formula	symmetry	case	theory	remark	result	experiment
La4Hf3ZrO14	R-3m	-	MACE-MPA-0 (machine-learned potential)	-	formation energy per atom -3.74 eV atom⁻¹	-
Hf2AuAl3	#166	Zr substituting for Hf, 25% Zr substitution	LDA	-	mean density of states in a window of roughly ±0.4 eV centred on EF 0.642 states/eV per atom	-
Ta5VC6	C2/m	-	PBE	-	mean density of states in a window of roughly ±0.4 eV centred on EF 0.338 states/eV per atom	-
scandium aluminate (11-20)	#161	7.6 Å thin film	PBE	-	computed VBM–CBM gap 3.74 eV	-
GeSi9	#160	Al substituting for Si (site 4 of 9), 1 in every 36 substituted	HSEsol	-	computed largest eigenvalue gap in the neighborhood of the Fermi level 0.803 eV; computed gap between the highest occupied and lowest unoccupied levels 0.000 eV	-
MnCoPdNi	Pmm2	(110) surface, 4.2 Å film	revPBE	-	mean density of states in a window of roughly ±0.2 eV centred on EF 1.053 states/eV per atom; degree of spin polarisation around EF -65.92 %; largest atomic spin magnetic moment 3.941 Bohr magnetons	-
Ni2GeSi (010)	#26	5.6 Å thin film	PBEsol	-	workfunction 4.48 eV	-
Hf4TiS2Se8	#156	neutral vacancy on the Se sublattice (site 3 of 8), vs. pure elements, 45 atoms/cell	r²SCAN+D3(BJ)-ATM	doubtful: it includes the strain energy of another functional's geometry	formation energy E_f 4.05 eV	-
Sn6C5Ge	P3m1	B substituting for C (site 5 of 5), 1 in 15	LDA	-	mean density of states in a window of roughly ±0.4 eV centred on EF 0.077 states/eV per atom	-
rhombohedral Bi2Se3	R-3m	sheet, 2 layers	PBE+D3	-	computed Eg^dir 0.539 eV	Bi2Se3 (tetradymite-type, 6 quintuple layers, R-3m): optical gap 0.5 eV (few layers, film, 6 layers, optical absorption)
BaCu2As2	-	(101) slab, thickness ≈ 8 Å, indices referred to the ordered cell, Bi substituted for the outermost As	PBEsol	-	workfunction 4.49 eV	-
molybdenum monoarsenide (11-20)	#194	6.6 Å thin film	PBEsol	-	mean density of states in a window of roughly ±0.2 eV centred on EF 0.813 states/eV per atom	-
SnSiGeO6	#1	-	r2SCAN	-	bulk modulus B0 33 GPa	-
PbGeSSe (110)	#31	7.6 Å thin film	HSE06@PBE	-	computed Eg^dir 1.367 eV	-
TiGeO4 (001)	#14	7.4 Å thin film	PBEsol	-	ionization potential 6.65 eV	-
Sn2Pb2SSe2Te	Pmmm	-	PBEsol	-	atomic volume 27.9 Å³/atom	-
TaW6	#69	-	PBEsol	-	minimum optical phonon frequency ω_min at the Γ point (imaginary modes negative) 55.89 1/cm	-
Sc2InN3 (10-10)	#164	8.4 Å thin film	HSE06	-	computed Eg^dir 0.865 eV	-
RuIr	P-6m2	(11-20) surface, 6.8 Å film	PBEsol	-	surface formation energy 3.70 J m⁻²	-
Sr-122 (101)	#139	11.3 Å thin film	PBE	doubtful	surface formation energy 0.92 J m⁻²	-
TaMoN2	P-3m1	-	PBEsol	-	minimum optical phonon frequency ω_min at the Γ point (imaginary modes negative) 172.5 1/cm	-
ZnCdC2O6	#148	neutral vacancy on the O sublattice, vs. pure elements, 40 atoms/cell	r²SCAN+D3(BJ)	-	formation energy E_f 4.62 eV	-
InGaSe2	#164	two-dimensional crystal, 3L	LDA	-	cleaving energy 0.15 J m⁻²	-
GaAl2P2N (100)	#44	3.6 Å thin film	AM05	-	electron affinity (EA) 3.98 eV	-